With MACE-MPA-0 (machine-learned potential), we obtain for Ir6MoSi6 (#191) a volume of 14.3 Å³/atom. Calculations on GeSi3O8 (#5) (+0.8% uniaxial strain along [010]) with r²SCAN yield a volume of 14.5 Å³/atom. Calculations on ZrTiSe4 (#119) (-1.5% uniaxial strain along [100]) with GFN1-xTB (tight binding) yield a volume of 23.3 Å³/atom. When unstrained ZrTiSe4 (P2/m) is measured, the volume is 23.13 Å³/atom (diffraction). Calculations on SbAuNiSn (#156) with PBE yield a volume of 20.5 Å³/atom. With PBEsol, we obtain for Mg2CdZnO4 (Cm) a volume of 10.5 Å³/atom. With PBE+U, we obtain for PbCrGeO5 (#15) a volume of 13.0 Å³/atom. Calculations on RuPd (R-3m) with PBE yield a volume of 14.4 Å³/atom. With CHGNet 0.3.0 (machine-learned potential), we obtain for YCuCoP2 (#119) a volume of 14.5 Å³/atom.